DFT results

Formula, Symmetry, Case, Method, Remark, Result, experiment
CaMg₂Bi₂, "P-3m1, no. 164", -, LDA, -, theoretical smallest direct gap 0.480 eV, -
Ga₂AlAs₃, "P3m1, no. 156", biaxially strained by -2.4% in the (10-10) plane, PBE+D4, -, volume per atom 22.0 Å³/atom, -
magnesium oxide (MgO), "Fm-3m, no. 225", biaxially strained by -1.5% in the (111) plane, PBEsol, -, softest optical mode frequency at q = 0 (negative if unstable) 415.1 1/cm; average ε∞ 3.135; long-wavelength index of refraction (isotropic average) 1.771; optical birefringence (extraordinary minus ordinary) 0.009, "unstrained MgO (Fm-3m): electronic permittivity 3 (from n squared), refractive index 1.74 (at 589 nm)"
hafnium disulfide (HfS₂), -, "2D form, under an in-plane biaxial strain of +2.25%", PBEsol, -, electron affinity χ 5.10 eV, -
MgCdSe2, P3m1, -0.75% biaxial strain in the (11-20) plane, PBE+D4, -, theoretical band gap Eg 1.31 eV, -
VNb₂CN₂, "P-3m1, no. 164", -, PBE, -, magnetic moment per atom 0.10 Bohr magnetons per atom, -
Li₄ZrTiSi₂O₁₀, "P4mm, no. 99", -, LAK, -, harmonic average of the effective mass of holes over crystal directions 1.615 mₑ, -
AgInAsCl, "I2₁2₁2₁, no. 24", biaxially strained by +2% in the (001) plane, PET-OMat-S (machine-learned potential), -, volume per atom 30.7 Å³/atom, -
NaSr₂LaTi₄O₁₂, "P-42m, no. 111", biaxially strained by +1.6% in the (001) plane, r2SCAN+D3(BJ), -, theoretical smallest direct gap 2.275 eV, -
InAlPAs, "Pmm2, no. 25", -, PBEsol+D3(BJ), -, theoretical smallest direct gap 1.048 eV, -
NiCu5, C2/m, +2% biaxial strain in the (001) plane, PET-OMAD-S (machine-learned potential), -, volume per atom 11.4 Å³/atom, -
Zr₃TiN₂, "Pm, no. 6", biaxially strained by -1.2% in the (010) plane, rev-vdW-DF2, -, average DOS within approximately ±0.4 eV of the Fermi level 0.538 states/eV per atom, -
Zr₃TiO₆S₂, "Pm, no. 6", -, PBE, doubtful, electron band mass 2.99 mₑ, -
Ga₃AlO₆, "Cm, no. 8", under uniaxial strain of +0.75% in the [001] direction, PBE, -, longest O bond length in the first coordination shell 2.102 Å; mean strain normal to the load axis -0.233 %, -
LaAlSi, "I4₁md, no. 109", biaxially strained by +1% in the (001) plane, PET-OMat-S (machine-learned potential), -, volume per atom 23.2 Å³/atom, -
WMo₃Se₈, "Pmm2, no. 25", under +3.6% shear between [100] and [010], PBE, -, harmonic average of the effective mass of holes over crystal directions 0.856 mₑ, -
ScV2N2Br, P-6m2, -, r2SCAN+rVV10, -, volume per atom 13.0 Å³/atom, -
MgZnO₂, "P4/mmm, no. 123", biaxially strained by +2% in the (001) plane, HSE06@PBE, -, theoretical smallest direct gap 3.999 eV, "MgZnO2 (alloy, P63mc): band gap 4.5 eV (film)"
cubic strontium cobaltite, -, -, PET-OMat-S (machine-learned potential), -, volume per atom 11.5 Å³/atom, volume 11.23 Å³/atom (diffraction)
MoWS₄, -, "2D form, under an in-plane biaxial strain of +1.5%", GFN1-xTB (tight binding), -, softest optical mode frequency at q = 0 (negative if unstable) 112.2 1/cm, -
Cr₂CN, "P-6m2, no. 187", biaxially strained by +2.4% in the (10-10) plane, PBEsol, -, average DOS within approximately ±0.2 eV of the Fermi level 0.492 states/eV per atom; energy difference ΔE with respect to the unstrained lattice 24.27 meV/atom; average of the two in-plane principal stresses (tension taken as positive) 19.74 GPa, -
titanium ditelluride (TiTe₂), -, 2D form, PBE, -, work function Φ 4.71 eV, -
PZT 50/50 (Pb₂ZrTiO₆), "I4/m, no. 87", -, HSEsol, -, theoretical band gap Eg 3.22 eV, -
HfTaTi₆Si₈, "Pmm2, no. 25", -, PBEsol, -, E_f -0.56 eV/atom, -
titanium monosulfide (TiS), "Cmcm, no. 63", -, PBE, -, average DOS within approximately ±0.4 eV of the Fermi level 0.622 states/eV per atom, -
rock-salt rubidium chloride, "Fm-3m, no. 225", -, PBEsol, -, "ρ 2.877 g cm⁻³; nearest-neighbor distance averaged over all atoms 3.268 Å; lattice parameter along the a axis 6.535 Å; ⟨dNN⟩ (Rb site, 6-fold coordination) 3.268 Å", "density 2800 kg/m³ (cubic, 298 K), a = 6.55 Å"
BaSrCuO₃, "Imm2, no. 44", -, PBE, -, longest O bond length in the first coordination shell 2.050 Å, -
SnSi5C6, P3m1, -, PBE, -, harmonic average of the effective mass of holes over crystal directions 0.615 mₑ, -
Hf₄Sn₂SiGeO₁₆, "P-4m2, no. 115", -, HSEsol, -, theoretical smallest direct gap 5.014 eV, -
zinc silicon nitride (ZnSiN₂), "R3m, no. 160", -, PBEsol+D3(BJ), -, harmonic average of the effective mass of holes over crystal directions 0.610 mₑ, -
Al₂RuFeO₆, "C2/m, no. 12", -, r2SCAN, -, E_f -1.27 eV/atom, -
Bi₅Sb₃Se₁₂, "Pm, no. 6", under +1.8% shear between [100] and [010], r2SCAN+D3(BJ), -, harmonic average of the effective mass of holes over crystal directions 1.353 mₑ; energy difference ΔE with respect to the unstrained lattice 0.731 meV/atom; shear stress 0.469 GPa, -